Q: What does PBEsol+DMFT give for the (001) surface of Ti4O5 [I4/m] (6.2 Å film)?
A: The maximum long-time d-shell magnetic moment in the paramagnetic phase is 0.260 μB, the largest instantaneous d-shell magnetic moment is 1.437 μB and the m*/m<sub>band</sub> is 1.414.

Task: estimate the r2SCAN result for Ag3Rh3Co6Al4 [Cm].
Answer: computed E<sub>gap</sub> 0.0 eV

Task: estimate the PBEsol result for neutral antisite vanadium on the Nb sublattice (next to 4 Mo and 4 Nb) in cubic Nb<sub>2</sub>VMo [F-43m, #216] (supercell size: 32 atoms, reference: pure elements).
Answer: energy of formation 0.0 eV

Task: estimate the TM result for the tetragonal TaCu<sub>2</sub>Al(110) surface [P4/mmm, #123] (10.1-Å-thick slab).
Answer: near-Fermi-level density of states (DOS, window half-width ≈ 0.2 eV) 0.613 states/eV per atom

Task: estimate the HSE06 result for Ag3Te2 [P-421m].
Answer: near-Fermi-level density of states (DOS, window half-width ≈ 0.2 eV) 0.631 states/eV per atom

Q: What does HSE06 give for the rhombohedral Cs<sub>3</sub>Rb<sub>2</sub>CuSb<sub>2</sub>(10-10) surface [R-3m, #166] (9.0-Å-thick slab)?
A: The E<sub>vac</sub> − E<sub>VBM</sub> is 1.5 eV.

Task: estimate the HISS result for Ta2O5 [Pmmn].
Answer: computed largest energy gap near the Fermi level 4.546 eV and computed energy separation between the highest filled and lowest empty states 4.546 eV
In experiments on Ta2O5 (phase not stated), the band gap is 4.1 eV (approximate value).

Q: What does r2SCAN give for hexagonal CaZnGe [P-62m, #189]?
A: The near-Fermi-level density of states (DOS, window half-width ≈ 0.2 eV) is 0.084 states/eV per atom.

Task: estimate the SOGGA result for the tetragonal Pd<sub>5</sub>Cu<sub>4</sub>(101) surface [I4/mmm, #139] (10.1-Å-thick slab).
Answer: near-Fermi-level density of states (DOS, window half-width ≈ 0.2 eV) 1.051 states/eV per atom

Q: What does MACE-MPA-0 (machine-learned potential) give for tetragonal MgLaIrSi<sub>2</sub> [I-4m2, #119]?
A: The volume is 19 A^3/atom.

Q: What does PBEsol give for a neutral Si-site vacancy in tetragonal ordered CaIrGe<sub>0.5</sub>Si<sub>0.5</sub> [P4mm, #99] (24-atom supercell)?
A: The near-Fermi-level density of states (DOS, window half-width ≈ 0.4 eV) is 0.523 states/eV per atom.

Q: What does HSE06 give for monoclinic Ni<sub>6</sub>AuZn<sub>5</sub> [P2/m, #10]?
A: The near-Fermi-level density of states (DOS, window half-width ≈ 0.4 eV) is 0.251 states/eV per atom.

Q: What does PBEsol+D3(BJ) give for triclinic Na<sub>2</sub>Te<sub>2</sub>AsPO<sub>10</sub> [P1, #1] (remark: doubtful: it includes the strain energy of another functional's geometry)?
A: The formation energy from the elements is -1.6 eV per atom.

Task: estimate the PBEsol result for the cubic IrBiTe(001) surface [P2<sub>1</sub>3, #198] (13.0-Å-thick slab).
Answer: E<sub>vac</sub> − E<sub>VBM</sub> 4.6 eV

Task: estimate the GW (G0W0 from r2SCAN) result for wolframite-type magnesium molybdate.
Answer: computed largest energy gap near the Fermi level 4.450 eV and computed energy separation between the highest filled and lowest empty states 4.450 eV
When MgMoO4 (C2/m) is measured, the band gap is 4.97 eV (single crystal, optical absorption edge).

Task: estimate the r2SCAN result for monoclinic ordered TaSe<sub>1.25</sub>S<sub>0.75</sub> [Cm, #8].
Answer: computed E<sub>gap</sub> 0.0 eV

Q: What does vdW-DF2 give for neutral antisite Ga on the Se sublattice in cubic Cr<sub>2</sub>GaSe<sub>4</sub> [Fd-3m, #227] (28-atom supercell)?
A: The near-Fermi-level density of states (DOS, window half-width ≈ 0.4 eV) is 0.433 states/eV per atom, the near-E<sub>F</sub> spin polarization is 12.67 %, the cell spin magnetic moment is 26.25 μB and the maximum spin magnetic moment on a single atom is 3.175 μB.

Q: What does r2SCAN give for orthorhombic AuAg<sub>4</sub>Sn [Amm2, #38]?
A: The volume is 18 A^3/atom.

Q: What does optB88-vdW give for the rhombohedral ordered Sr<sub>0.375</sub>Ca<sub>0.625</sub>(11-20) surface [R-3m, #166] (6.0-Å-thick slab)?
A: The electron work function is 2.6 eV.

Q: What does r2SCAN give for rhombohedral Sr<sub>4</sub>Pt<sub>2</sub>Au [R-3m, #166]?
A: The formation energy from the elements is -0.8 eV per atom.

Task: estimate the PBEsol result for orthorhombic Ti<sub>6</sub>AuGa<sub>5</sub> [Immm, #71].
Answer: bulk modulus B 136 GPa

Q: What does r2SCAN give for Sb at the Si position in Heusler MnCo<sub>2</sub>Si [Fm-3m, #225] (substitution level 1/8)?
A: The lattice parameter along the a axis is 5.635 Å, the ⟨d⟩ from the doped site to its 8 NNs is 2.514 Å and the lattice volume change on a per-atom basis is 2.773 %.

Task: estimate the HSE06 result for Co at the Ge position in orthorhombic magnesium germanium nitride (substitution level 1/8).
Answer: lattice parameter along the a axis 5.508 Å, lattice parameter b 6.592 Å, unit cell dimension c 5.166 Å, ⟨d⟩ from the doped site to its 4 NNs 1.880 Å and lattice volume change on a per-atom basis 0.217 %

Task: estimate the mBEEF result for Ca2MgAu4Ga3 [P-4m2].
Answer: near-Fermi-level density of states (DOS, window half-width ≈ 0.4 eV) 0.421 states/eV per atom